First-principles data

## Li2O (space group I41/amd, #141)
PBEsol results
volume: 9 Å³/atom
measured: Li2O (Fm-3m): volume = 8.22 Å³/atom (diffraction)

## Rb3SbF6 (space group R3), +1% biaxial strain in the (0001) plane
r²SCAN results
volume: 21 Å³/atom

## 36H-SiC (space group P3m1), -2.25% biaxial strain in the (0001) plane
r²SCAN results
volume: 10 Å³/atom
measured: unstrained SiC (P3m1): volume = 10.33 Å³/atom (diffraction)

## YAu2Al2 (space group I4/mmm, #139)
LDA results
volume: 19 Å³/atom

## ordered CdS0.75Te0.25 (space group Cmmm, #65)
r²SCAN results
volume: 22 Å³/atom

## La4CuO7 (space group C2/m, #12), uniaxial strain ε = -1.6% along [100]
PBEsol results
volume: 15 Å³/atom

## Ba2CuPd3Zn4 (space group C222, #21), uniaxial strain ε = -1% along [100]
PET-OMAD-S (machine-learned potential) results
volume: 20 Å³/atom

## Hf3SiO (space group Cmcm, #63)
r²SCAN results
volume: 16 Å³/atom